DFT results

Task: estimate the GGA-PBEsol result for a La2BiTe(11-20) slab (space group R-3m) (film thickness 4.6 Å).
Answer: surface energy 0.83 J m-2

Task: estimate the GGA-PBEsol result for Pt3Ni7 (space group C2/m).
Answer: density of states within about 0.2 eV of the Fermi energy 1.571 states/eV per atom, spin polarization around the Fermi energy -61.77 %, VRH shear modulus G 102.5 GPa, VRH Young's modulus 269.4 GPa, largest local magnetic moment (spin contribution) 0.701 μB and polycrystalline Poisson's ratio ν (Hill average) 0.315

Task: estimate the GGA-PBEsol result for W3MoC4 (space group Imm2).
Answer: volume per atom 10.3 Å³ per atom

Task: estimate the r2SCAN+D3(BJ) result for Cl substituting for Te (site 2 of 2) in ScTe (space group P6_3/mmc) (substitution level 1/16).
Answer: substitutional energy 0.54 eV

Task: estimate the LDA result for In6GaP3As4 (space group R3m) (remark: doubtful: it includes the strain energy of another functional's geometry).
Answer: formation energy -0.22 eV atom⁻¹

Q: What does r²SCAN give for ScNi2Ge3 (space group I4/mmm)?
A: The computed E_g is 0.00 eV.

Task: estimate the r²SCAN result for Al substituting for Si (site 4 of 7) in Si7C3 (space group Cm) (substitution level 1/21).
Answer: substitutional energy -0.40 eV

Q: What does SevenNet-l3i5 (machine-learned potential) give for the (010) surface of Cr2Ag2SbS6 (space group C2/m) (5.4 Å film)?
A: The surface energy is 0.40 J m-2.

Q: What does SevenNet-l3i5 (machine-learned potential) give for a neutral vacant Ge site in Hf5Ge3N (space group P6_3/mcm) (pure-element reservoirs, 36-atom supercell)?
A: The E_form is 2.45 eV.

Q: What does optB88-vdW give for a CsLaSTe(11-20) slab (space group R3m) (film thickness 8.9 Å)?
A: The ionisation energy is 4.13 eV.

Task: estimate the PBE0-1/3 result for neutral antisite Ge on the Sn sublattice (site 2 of 2) in Sn3Ge2Se10 (space group P-1) (supercell of 30 atoms).
Answer: computed largest E_g near the Fermi energy 1.835 eV and computed energy gap between occupied and unoccupied states 1.835 eV

Q: What does GGA-PBEsol give for a neutral Y vacancy in YGaF6 (space group Fm-3m) (32-atom cell)?
A: The net magnetic moment of the simulation cell (spin only) is 3 μB and the largest local magnetic moment (spin contribution) is 0.387 μB.

Task: estimate the r²SCAN result for neutral antisite Cu on the S sublattice in Cu2ZrSSeTe (space group P-1) (supercell of 24 atoms).
Answer: average displacement of first-nearest-neighbor atoms away from the defect site -0.005 Å and maximum displacement of a host atom from its unrelaxed position 0.124 Å

Experiment gives undoped CuAlCl4 (P-42c) an optical gap of 4.39 eV (powder, diffuse reflectance).
Q: What does HSE give for Br substituting for Cl (site 1 of 4) in β-CuAlCl4 (substitution level 1/16)?
A: The computed largest E_g near the Fermi energy is 4.519 eV and the computed energy gap between occupied and unoccupied states is 4.519 eV.

Task: estimate the MS1 result for Ti substituting for Nb in Nb3S4 (space group P6_3/m) (substitution level 1/12).
Answer: density of states within about 0.4 eV of the Fermi energy 0.373 states/eV per atom

Q: What does GGA-PBEsol give for Ca3MgIn (space group Cmcm)?
A: The K_0 is 28 GPa.

Task: estimate the HSEsol result for Ti substituting for Mn in WMn2 (space group Fd-3m) (substitution level 1/16).
Answer: density of states within about 0.4 eV of the Fermi energy 0.781 states/eV per atom

Q: What does GGA-PBEsol give for Au substituting for Fe (next to 4 Fe and 4 Ga) in D03 Fe3Ga (space group Fm-3m) (substitution level 1/24)?
A: The density of states within about 0.4 eV of the Fermi energy is 0.895 states/eV per atom, the spin polarization around the Fermi energy is -23.70 %, the net magnetic moment of the simulation cell (spin only) is 45.38 μB and the largest local magnetic moment (spin contribution) is 2.449 μB.

Task: estimate the PET-MAD-S 1.6 (machine-learned potential) result for Sn2Ag3AuIn2Bi2 (space group P3m1).
Answer: highest zone-center phonon frequency of the computed cell 167.0 cm^-1

Q: What does r²SCAN give for a neutral Ba vacancy in BaYF5 (space group P4/mmm) (28-atom cell, from the pure elements)?
A: The E_form is 14.77 eV.

Q: What does HSE give for the (110) surface of TlCuZrSe3 (space group Cmcm) (7.4 Å film)?
A: The surface energy is 0.35 J m-2.

When GaP0.75As0.25 (alloy, F-43m) is measured, the band gap is 2.12 eV (300 K, indirect, single-crystal epitaxial film, optical measurement).
Q: What does DD-r2SCANH give for Ga4P3As (space group Pm)?
A: The computed largest E_g near the Fermi energy is 2.237 eV and the computed energy gap between occupied and unoccupied states is 2.237 eV.

Task: estimate the HSE06+D3(BJ) result for a neutral vacant In site (site 2 of 4) in In4Ga2Se5S (space group P3m1) (supercell of 36 atoms).
Answer: computed largest E_g near the Fermi energy 0.946 eV, computed energy gap between occupied and unoccupied states 0.000 eV, net magnetic moment of the simulation cell (spin only) 1 μB and largest local magnetic moment (spin contribution) 0.201 μB

Task: estimate the HSE result for a neutral S vacancy (site 3 of 4) in Zn8S4Se3Te (space group P3m1) (48-atom cell).
Answer: computed largest E_g near the Fermi energy 1.207 eV and computed energy gap between occupied and unoccupied states 1.207 eV